DFT results

| Compound | Space group | System | Theory | Remark | Result | measured |
|---|---|---|---|---|---|---|
| CuSeO3 | P-1 | - | rVV10 | not the ground state; doubtful | lattice parameter a 3.835 Å | - |
| AgRhSe2 | R3m | - | HSE06 | - | lattice parameter a 3.725 Å; c-axis lattice parameter 20.71 Å; mass per unit volume 7.379 g/cm³; mean nearest-neighbour (NN) spacing 2.502 Å | - |
| tetragonal Ir₂PtRh | I4̄m2 | - | r2SCAN | - | lattice parameter a 3.850 Å; c-axis lattice parameter 7.725 Å; mass per unit volume 19.80 g/cm³; mean nearest-neighbour (NN) spacing 2.722 Å | - |
| tetragonal Al₄NP₂Sb | P4̄m2 | (110)-plane biaxial strain: +0.8% | HSE06 | - | lattice parameter a 3.825 Å; c-axis lattice parameter 10.49 Å; mass per unit volume 3.307 g/cm³; mean nearest-neighbour (NN) spacing 2.272 Å; shortest P–X distance (X in the first shell) 2.356 Å; maximum first-shell bond length around phosphorus 2.360 Å | - |
| monoclinic AgAu₄In | C2/m | - | r2SCAN | - | lattice parameter a 5.047 Å; b-axis length 8.940 Å; c-axis lattice parameter 5.032 Å; mass per unit volume 15.48 g/cm³; mean nearest-neighbour (NN) spacing 2.919 Å; interaxial angle β in the conventional cell 107.3 ° | - |
| tetragonal CoFeGe₂Sc | I4̄m2 | (001)-plane biaxial strain: -2.25% | r2SCAN | - | lattice parameter a 3.799 Å; c-axis lattice parameter 9.905 Å; mass per unit volume 7.086 g/cm³; mean nearest-neighbour (NN) spacing 2.406 Å; shortest Co–X distance (X in the first shell) 2.269 Å; maximum first-shell bond length around cobalt 2.269 Å | - |
| 1T-niobium(IV) sulfide | P3̄m1 | - | r²SCAN+D3(BJ) | - | lattice parameter a 3.371 Å; c-axis lattice parameter 5.892 Å; mass per unit volume 4.496 g/cm³; mean nearest-neighbour (NN) spacing 2.473 Å; average distance from Nb to its 6 nearest neighbors 2.473 Å | NbS2 (P-3m1): a = 3.42, c = 5.938 Å (film, 293 K, synchrotron powder XRD); NbS2 (phase not stated): density = 4.4 g/cm³ |
| tetragonal AuIr₄PdZn₆ | I4/mmm | - | r2SCAN | - | lattice parameter a 4.308 Å; c-axis lattice parameter 17.95 Å; mass per unit volume 14.60 g/cm³; mean nearest-neighbour (NN) spacing 2.599 Å; shortest Au–X distance (X in the first shell) 2.677 Å; maximum first-shell bond length around gold 3.047 Å | - |